Calculated properties

Formula; Space group; Case; Functional; Result; experiment
Mg3ZnS4; Cmmm; -; BLYP+D3; formation energy -1.53 eV/atom; -
wurtzite HgS; P63mc; -; Stillinger-Weber (force field); volume 25.1 Å³/atom; HgS (F-43m): volume 25.05 Å³/atom (diffraction)
(11-20)-oriented ZnHgSeTe surface; P3m1, No. 156; 8.5 Å thick layer; HSE06 hybrid DFT; calculated band gap 1.92 eV; -
(0001)-oriented C40 tantalum digermanide surface; -; 6.7 Å thick layer; rev-vdW-DF2; work function 4.52 eV; -
lanthanum scandium indium oxide La4ScIn3O12; P-1, No. 2; -; MACE-MPA-0+D3(BJ) (machine-learned potential); "shear modulus (Hill average) 64.67 GPa; Young's modulus (Hill average) 170.1 GPa; highest zone-centre vibration of the computed cell 602.1 cm⁻¹; energy of mixing from LaInO3 and LaScO3 in the Pnma structure 1.410 meV/atom"; -
AuCu3Sn4 intermetallic; C2/m, No. 12; (010) face, 4.3 Å thick layer; DFT (PBE); surface energy 0.67 J/m2; -
Sn2Si3C4Ge; Cm; P substituting for C (site 3 of 4), 1 in 12; r2SCAN meta-GGA; density of states within about 0.4 eV of the Fermi level 0.130 states/eV per atom; -
(110)-oriented rocksalt aluminum nitride surface; -; 21.5 Å thick layer; HSE06 hybrid DFT; ionization energy 5.44 eV; AlN (P63mc): ionisation energy 9.5 eV (air-exposed epitaxial film, unchanged after sputter and anneal, synchrotron ARUPS)